L12 Au3Pt, uniaxial strain ε = -1% along [111] / EAM (force field) / cell volume per atom: 17.2 Å^3/atom
InScO3 (space group R3c), (0001) biaxial strain, ε = -3% / PBE0 / calculated lowest direct bandgap: 5.109 eV
H2CdO2 (space group Cm), uniaxial strain ε = +1% along [100] / LDA / ΔE vs. the undeformed cell: 0.073 meV per atom / stress along the uniaxial loading direction (positive for tension): 0.378 GPa
ordered Sc0.25In0.25Al0.5N (space group P4/mmm) / PET-OMat-S+D3(BJ) (machine-learned potential) / formation energy from the elements: -0.97 eV per atom
CoNiCu (space group P3m1) / PET-OMat-S (machine-learned potential) / lowest zone-center optical phonon frequency (negative if imaginary): 108.1 1/cm
AlLaO3 (space group Imma) / vdW-DF / cell volume per atom: 11.5 Å^3/atom; vs lab value: AlLaO3 (Pm-3m): volume 11.08 Å³/atom (diffraction)
ordered SnSi1.5Ge0.5C2 (space group Cm) / SevenNet-l3i5 (machine-learned potential) / Voigt–Reuss–Hill shear modulus: 67.33 GPa / E_VRH: 174.4 GPa / single-crystal elastic constant C11: 226.0 GPa / single-crystal elastic constant C12: 86.82 GPa / single-crystal elastic constant C13: 92.09 GPa / single-crystal elastic constant C33: 294.1 GPa
RuCoNiSi6 (space group Imm2), at 8 GPa / PBE / cell volume per atom: 13.2 Å^3/atom